Simulation summary

Q: What does DFT-HSE06 give for zinc-blende InN?
A: The mean atomic volume is 15.5 Å³ per atom.
Experiment gives InN (P63mc) a volume of 15.39 Å³/atom (diffraction).

Task: estimate the DFT-r2SCAN result for Cu$_{3}$Al$_{5}$ [#25].
Answer: D(E) averaged from about 0.2 eV below to about 0.2 eV above E$_{F}$ 0.315 states/eV per atom

Task: estimate the DFT-PBEsol result for Hf$_{4}$AuSiC$_{2}$ [#187] (with the lattice vectors of Ta$_{4}$AuSiC$_{2}$).
Answer: ab-plane electron-phonon resistivity at 300 K 20.75 μΩ-cm, 300 K lattice-scattering resistivity along c 60.16 μΩ-cm, λ 0.364 and 300 K electron mean free path 7.123 nm

Task: estimate the rev-vdW-DF2 result for ScTeSe [#8].
Answer: D(E) averaged from about 0.4 eV below to about 0.4 eV above E$_{F}$ 0.150 states/eV per atom

Q: What does MACE-MPA-0 (machine-learned potential) give for Ca$_{2}$SnSe$_{3}$ [#164]?
A: The mean atomic volume is 27.4 Å³ per atom.

Q: What does PET-OMAD-S (machine-learned potential) give for cubic SnP?
A: The mean atomic volume is 20.9 Å³ per atom.

Q: What does DFT-HSE06 give for LaInGa [#156]?
A: The D(E) averaged from about 0.2 eV below to about 0.2 eV above E$_{F}$ is 0.399 states/eV per atom, the mean Fermi velocity ⟨v$_{F}$⟩ is 6.104 10⁵ m/s, the VRH shear modulus G is 45.43 GPa, the E$_{VRH}$ is 108.9 GPa, the C$_{11}$ is 140.7 GPa and the C$_{12}$ is 34.62 GPa.

Q: What does MACE-MPA-0 (machine-learned potential) give for Ag$_{3}$UO$_{4}$ [#139]?
A: The heat of formation is -1.50 eV/atom.